YAuSn (P63mc): theory against experiment

Volume. Calculations give 23.4 Å³/atom with HSE06, 23.42 Å³/atom with r²SCAN+SOC, 22.77 Å³/atom with SCAN+rVV10, 24.11 Å³/atom with SevenNet-0 (machine-learned potential), 24.05 Å³/atom with MACE-MPA-0 (machine-learned potential), 22.12 Å³/atom with LDA, 22.74 Å³/atom with PET-OMAD-S (machine-learned potential), 23.14 Å³/atom with HISS+SOC, 24.02 Å³/atom with SevenNet-l3i5 (machine-learned potential), 23.89 Å³/atom with PBE, 23.19 Å³/atom with r²SCAN+rVV10, 23.24 Å³/atom with optB86b-vdW, 22.8 Å³/atom with PBEsol and 23.54 Å³/atom with r2SCAN. Measurements give 22.87 Å³/atom (diffraction).

Lattice constant c. Calculations give 7.334 Å with PBEsol, 7.482 Å with r2SCAN and 7.465 Å with PBE. In the lab it is 7.373 Å (X-ray diffraction).

Lattice constant a. Calculations give 4.669 Å with r2SCAN, 4.641 Å with PBEsol and 4.705 Å with PBE. Measurements give 4.636 Å (X-ray diffraction).